KLi intermetallic (space group Pm3̄m, #221) / WC / density of states within about 0.4 eV of the Fermi level 0.631 states/eV per atom
beryllium carbide (Be₂C) (space group Fm3̄m, #225), at 20 GPa / GW (G0W0@PBE) / calculated smallest direct gap 5.512 eV
hcp Cd / DFT-LDA / volume 20.3 Å³ per atom [lab value: volume 21.59 Å³/atom (diffraction)]
lanthanum scandium oxide (LaScO₃) (space group P6̄m2, #187), at 6 GPa / MS2 / volume 17.7 Å³ per atom [lab value: LaScO3 (Pnma) at ambient pressure: volume 13.31 Å³/atom (diffraction)]
cubic BAs (space group F4̄3m, #216) / MACE-MPA-0 (machine-learned potential) / volume 13.9 Å³ per atom [lab value: volume 13.63 Å³/atom (diffraction)]
Na2Te (space group Fm-3m) / DFT-LDA / bulk modulus 24 GPa
lead fluoride (PbF₂) (space group Fm3̄m, #225) / optB88-vdW (remark: doubtful) / hole mass (harmonic mean over directions) 5.219 m_e
aluminum gallium nitride (Al₂GaN₃) (space group I4/mmm, #139) / TPSS / calculated band gap 2.66 eV [lab value: Al2GaN3 (alloy, P63mc): band gap 4.87 eV (film, optical transmittance and reflectance)]